Simulation summary

Compound  Space group  System  Method  Result  expt.
CaCo2Pb2  I4/mmm  -  DFT-r2SCAN  c33 115.1 GPa; c44 24.27 GPa; Poisson's ratio (Hill) 0.335; speed of sound (longitudinal, polycrystalline) 3.507 km/s; vt (polycrystal) 1.748 km/s; Debye temperature from elastic wave velocities 211.1 K  -
Cd2Zn4SeTe5  P3m1, No. 156  -  DFT-PBEsol  c33 90.94 GPa; c44 17.12 GPa; Poisson's ratio (Hill) 0.319; speed of sound (longitudinal, polycrystalline) 3.599 km/s; vt (polycrystal) 1.854 km/s; Debye temperature from elastic wave velocities 201.7 K  -
Ba3CaS4  P4/mmm  -  DFT-PBEsol  c33 109.1 GPa; c44 19.63 GPa; Poisson's ratio (Hill) 0.261; speed of sound (longitudinal, polycrystalline) 4.585 km/s; vt (polycrystal) 2.607 km/s; Debye temperature from elastic wave velocities 278.5 K  -
LaMg2Si2  P-3m1  -  BEEF-vdW  c33 82.61 GPa; c44 31.66 GPa; Poisson's ratio (Hill) 0.285; speed of sound (longitudinal, polycrystalline) 5.357 km/s; vt (polycrystal) 2.938 km/s; Debye temperature from elastic wave velocities 334.6 K  -
SrTiH4  R-3m  -  vdW-DF-cx  c33 178.3 GPa; c44 48.50 GPa; Poisson's ratio (Hill) 0.287; speed of sound (longitudinal, polycrystalline) 5.767 km/s; vt (polycrystal) 3.149 km/s; Debye temperature from elastic wave velocities 477.9 K  -
Ga4B3N7  R3m, No. 160  -  DFT-PBEsol  c33 617.7 GPa; c44 112.0 GPa; Poisson's ratio (Hill) 0.302; HV (empirical estimate) 16.12 GPa; speed of sound (longitudinal, polycrystalline) 8.348 km/s; vt (polycrystal) 4.443 km/s  -
Ni5CdP  P4/mmm  on the lattice of Ni5InP  DFT-PBEsol  c33 266.7 GPa; c44 72.64 GPa; Poisson's ratio (Hill) 0.332; speed of sound (longitudinal, polycrystalline) 5.672 km/s; vt (polycrystal) 2.843 km/s; Debye temperature from elastic wave velocities 414.6 K  -
ScSCl  R3m, No. 160  -  r2SCAN+D3(BJ)  c33 24.21 GPa; c44 4.78 GPa; Poisson's ratio (Hill) 0.348  -
Ir8Co  I4/mmm, No. 139  -  DFT-r2SCAN  c33 606.2 GPa; c44 260.3 GPa; Poisson's ratio (Hill) 0.245; speed of sound (longitudinal, polycrystalline) 5.585 km/s; vt (polycrystal) 3.245 km/s; Debye temperature from elastic wave velocities 446.9 K  -
ST12 Ge  -  -  DFT-r2SCAN  c33 93.46 GPa; c44 56.78 GPa; Poisson's ratio (Hill) 0.163; HV (empirical estimate) 8.315 GPa; speed of sound (longitudinal, polycrystalline) 4.872 km/s; vt (polycrystal) 3.092 km/s  Ge (Fd-3m): Poisson's ratio 0.28, Knoop hardness 7.65 GPa, longitudinal speed of sound 5400 m/s; Ge (cubic, Fd-3m): transverse speed of sound 3.2 km/s
Sr3Tl  P4/mmm, No. 123  -  DFT-r2SCAN  c33 24.82 GPa; c44 13.10 GPa; speed of sound (longitudinal, polycrystalline) 2.787 km/s  -
Ga3N2As  I-4m2, No. 119  -  DFT-r2SCAN  c33 172.5 GPa; c44 89.94 GPa; Poisson's ratio (Hill) 0.277; HV (empirical estimate) 10.53 GPa; speed of sound (longitudinal, polycrystalline) 6.176 km/s; vt (polycrystal) 3.428 km/s  -